Simulation summary

Calculations on Sr6Ru2ZnO12 (No. 12) ((001) biaxial strain, ε = +1.2%) with PBEsol yield a maximum first-shell bond length around strontium of 2.927 Å and an out-of-plane strain normal to (001) of -0.917 %. With PBE, we obtain for face-centered cubic palladium a mean atomic volume of 15.4 Å³/atom. As measured, it has a volume of 14.75 Å³/atom (diffraction). With PBE, we obtain for MnCoSSe (No. 187) (remark: doubtful) a mean atomic volume of 15.4 Å³/atom. Calculations on SnWO5 (No. 31) with PBE yield an E_form of -1.78 eV atom⁻¹. With PBEsol, we obtain for Cu4OS (No. 215) (uniaxially strained by -2% along [111]) a mean atomic volume of 15.6 Å³/atom. Calculations on Ti5CN4 (R-3m) (+1% biaxial strain in the (0001) plane) with PBEsol yield an out-of-plane strain normal to (0001) of -0.653 %. Calculations on Y2SSe2 (No. 187) with PBEsol yield a C13 of 13.02 GPa, a C33 of 150.0 GPa and a C44 of 10.17 GPa. Calculations on NbNi9Al2 (No. 123) with PBEsol yield a unit-cell edge length a of 3.569 Å, a c lattice constant of 10.55 Å, a mass per unit volume of 8.336 g/cm3 and an avg. NN distance rNN of 2.487 Å.